crystal  space group  functional  result  observed
RbNi2F6  Fd-3m  r2SCAN+U  asymmetry parameter η of the F EFG tensor 0.33  -
Ga<sub>3</sub>Zn<sub>3</sub>Mg<sub>2</sub>  Pmmm  DFT (r2SCAN)  L* (CIELAB colour) 94; CIELAB a* (+ red, − green) 0.00; b* value 0.00; chroma (C*<sub>ab</sub>) 0.00  -
Ga(IO<sub>3</sub>)<sub>3</sub> (gallium(III) iodate)  P6<sub>3</sub>  r2SCAN shifted to the HSE06 gap  photon energy at which the direct absorption coefficient reaches 1 μm⁻¹ 4.98 eV; computed absorption onset energy minus bandgap 0.07 eV; photon energy at which the direct absorption coefficient reaches 10 μm⁻¹ 5.15 eV; direct optical absorption coefficient α at λ = 589 nm 0.00 per μm; ideal PCE at 0.5 μm absorber thickness (direct transitions only) 0.0 %  -
La9Mg2In  P4/mmm  DFT (r2SCAN)  La–La nearest-neighbor distance 3.44 angstrom; first-neighbor distance r(La–In) 3.48 angstrom; first-neighbor distance r(La–Mg) 3.53 angstrom  -
TiAmSbO<sub>6</sub>  P312  DFT (r2SCAN)  first-neighbor distance r(Ti–O) 1.97 angstrom; first-neighbor distance r(Sb–O) 1.98 angstrom; first-neighbor distance r(Am–O) 2.40 angstrom  -
Zn<sub>2</sub>Ca<sub>4</sub>N  I4<sub>1</sub>/amd  DFT (r2SCAN)  first-neighbor distance r(Ca–N) 2.36 angstrom; Zn–Zn nearest-neighbor distance 2.98 angstrom  -
LaBS3  C2/m  r2SCAN with spin–orbit coupling  r²SCAN bandgap including SOC 2.28 eV  LaBS3 (Pna21): band gap = 3.18 eV
C<sub>6</sub>H<sub>7</sub>N<sub>3</sub>OS  P-1  hybrid DFT (HSE06)  computed E<sub>gap</sub> 3.07 eV  -
NaTl3U2S6  C2/m  r2SCAN+rVV10  V<sub>zz</sub>(Na) 0.70 ×10²¹ V/m²; asymmetry parameter η of the Na EFG tensor 0.11; magnitude of e²qQ/h at the Na site 1.76 MHz; highest NQR transition frequency for Na 0.881 MHz  -
LaMg2GeSi  I4mm  DFT (r2SCAN)  magnitude of e²qQ/h at the Mg site 1.49 MHz; highest NQR transition frequency for Mg 0.402 MHz; V<sub>zz</sub>(Ge) 10.3 ×10²¹ V/m²; asymmetry parameter η of the Ge EFG tensor 0.00; magnitude of e²qQ/h at the Ge site 48.7 MHz; highest NQR transition frequency for Ge 8.12 MHz  -
MgVPd4  P4/mmm  DFT (r2SCAN)  rigidity modulus 56.3 GPa; Young's modulus 150 GPa; Poisson coefficient 0.33; ρ 9.28 g/cm3; bulk modulus −V(∂P/∂V) 147 GPa; A^U 1.3  -
Cd(NO<sub>3</sub>)<sub>2</sub>·4H<sub>2</sub>O  Fdd2  r2SCAN+rVV10  enthalpy of formation -0.89 eV per atom  formation enthalpy = -1649 kJ/mol for Cd(NO3)2(H2O)4 (orthorhombic, 298 K)
ZnLi<sub>2</sub>GeBr<sub>6</sub>  P1  r2SCAN+rVV10 shifted to the HSE06 gap  photon energy at which the direct absorption coefficient reaches 1 μm⁻¹ 4.19 eV; computed absorption onset energy minus bandgap 0.21 eV; photon energy at which the direct absorption coefficient reaches 10 μm⁻¹ 4.26 eV; direct optical absorption coefficient α at λ = 589 nm 0.00 per μm; ideal PCE at 0.5 μm absorber thickness (direct transitions only) 0.0 %  -
La<sub>2</sub>Te  I4/mmm  r2SCAN+rVV10  mean Bader atomic volume of lanthanum 28.2 Å³; mean Bader atomic volume of tellurium 38.9 Å³  -
Hf2Pt3Ag  P4mm  DFT (r2SCAN)  average interband ε₂ between 800 and 2500 nm 14  -
Pt<sub>3</sub>Ba<sub>2</sub>O<sub>8</sub>  R-3m  DFT (r2SCAN)  valence-band separation E<sub>v1</sub> − E<sub>v2</sub> 1.11 eV  -
GaZn<sub>4</sub>Au<sub>3</sub>La<sub>2</sub>  P-4m2  DFT (r2SCAN)  L* (CIELAB colour) 81; CIELAB a* (+ red, − green) -1; b* value 10; chroma (C*<sub>ab</sub>) 10  -
BiSr<sub>2</sub>NaO  P4/mmm  r2SCAN+rVV10  valence-band separation E<sub>v1</sub> − E<sub>v2</sub> 0.22 eV  -
V2MnFe  Fm-3m  DFT (r2SCAN)  enthalpy of formation -0.15 eV per atom  -
Ag3AuIn3O8  P-1  DFT (r2SCAN)  DOS effective mass m<sub>d</sub>* of the conduction band 4.7 mₑ; CB effective density of states at 300 K 2.6e+20 cm^-3; gap to the next-higher conduction band in the same spin channel 0.71 eV; m<sub>h</sub>* 1.1 mₑ; m<sub>h</sub>* (DOS) 1.3 mₑ; effective density of states at the valence band edge at 300 K 3.8e+19 cm^-3  -
KNaCeCl6  P-31c  r2SCAN+rVV10  valence-band separation E<sub>v1</sub> − E<sub>v2</sub> 0.00 eV  -
Cu<sub>2</sub>Ca<sub>2</sub>SrGe<sub>2</sub>  R-3m  DFT (r2SCAN)  electronic DOS at the Fermi energy 0.32 per eV per atom  -
Be<sub>2</sub>Fr<sub>3</sub>F<sub>8</sub>  R-3m  hybrid DFT (HSE06)  largest sphere-integrated F moment magnitude 0.11 Bohr magnetons  -
Pd<sub>6</sub>Mg<sub>2</sub>B  P4/mmm  DFT (r2SCAN)  V<sub>zz</sub>(Mg) -0.06 ×10²¹ V/m²; asymmetry parameter η of the Mg EFG tensor 0.00; magnitude of e²qQ/h at the Mg site 0.265 MHz; highest NQR transition frequency for Mg 0.080 MHz; V<sub>zz</sub>(B) -0.32 ×10²¹ V/m²; asymmetry parameter η of the B EFG tensor 0.00  -